As2Se3, sheet, +1.6% uniaxial strain along a shortest lattice vector by DFT-r2SCAN (remark: doubtful: it relaxed to a cell whose proportions differ from the given one's by over 8%; without LO-TO splitting) → top zone-centre optical mode 291 cm-1
TiGe3Si2N8 (Pm, #6) by PET-MAD-S 1.6 (machine-learned potential) → bulk elastic modulus 193 GPa
HfV5CN5 (P3m1) by DFT-PBE → computed energy gap 0.00 eV
Sn2Si4C3Ge3 (P3m1, #156) by optB88-vdW → E_f 0.19 eV/atom
cubic SrTiO3, started as Pm-3m by MACE-MPA-0 (machine-learned potential) → shear modulus (VRH average) 108.3 GPa, Hill-averaged Young's modulus 269.0 GPa, elastic stiffness coefficient c11 313.9 GPa, elastic stiffness coefficient c12 103.9 GPa, elastic stiffness coefficient c44 110.5 GPa, ν_VRH 0.242; vs experiment: shear modulus = 117 GPa (perovskite, isotropic aggregate), Young's modulus = 285 GPa, C11 = 317.6 GPa (cubic perovskite, single crystal, 295 K), C12 = 102.7 GPa (single crystal, 300 K), C44 = 124 GPa (cubic perovskite, 298 K), Poisson's ratio = 0.23
SnPtS4 (P-3m1) by PBE+D3(BJ) → electron effective mass m* 0.41 m_e
Zr2N2O (Cc, #9) by DFT-PBEsol → volume per atom 12.7 Å³ per atom
Hf3MoN4 (Pmn2_1, #31), +1.6% uniaxial strain along [001] by DFT (LDA) → density of states N(E) averaged over approximately E_F ± 0.4 eV 0.391 states/eV per atom, energy difference ΔE with respect to the unstrained lattice 3.993 meV atom⁻¹, axial stress under uniaxial loading (tensile positive) 7.241 GPa
α-PtO2 (P6_3mc, #186), -3% uniaxial strain along [1-100] by GW (G0W0 from PBEsol) → computed E_g (direct) 3.052 eV
AgGa (Pm-3m, #221), on the lattice of IrGa by WC → density of states N(E) averaged over approximately E_F ± 0.2 eV 0.329 states/eV per atom, mean Fermi speed 10.08 10⁵ m/s
α-SnO (P4/nmm, #129), +1.2% biaxial strain in the (001) plane by LAK → computed energy gap 0.37 eV; vs experiment: unstrained SnO (P4/nmm): band gap = 0.7 eV
ordered Sn0.1Si0.9 (I-4m2, #119), -0.5% uniaxial strain along [001] by PET-MAD-S 1.6 (machine-learned potential) (remark: without LO-TO splitting) → top zone-centre optical mode 498 cm-1
HfWSi4 (Cmmm) by DFT-PBE → computed energy gap 0.00 eV
NaMnVO5 (Pmn2_1, #31) by DFT-r2SCAN → magnetization M 0.38 Bohr magnetons per atom
LaLuO3 (C2/m), +2% uniaxial strain along [100] by DFT-PBEsol → volume per atom 14.5 Å³ per atom
cinnabar CdTe, on the lattice of HgTe by PET-MAD-S 1.6+D3(BJ) (machine-learned potential) (remark: doubtful) → elastic stiffness coefficient c44 17.61 GPa, ν_VRH 0.324, polycrystalline longitudinal elastic wave velocity v_l 3.121 km s⁻¹, transverse sound velocity v_t of the polycrystalline aggregate 1.593 km s⁻¹, Debye temperature from elastic constants 168.1 K; vs experiment: unstrained CdTe (F-43m): Poisson's ratio = 0.4, Debye temperature = 162 K; unstrained CdTe (zincblende, F-43m): longitudinal speed of sound = 3.4 km/s (300 K), transverse speed of sound = 1.7 km/s (300 K)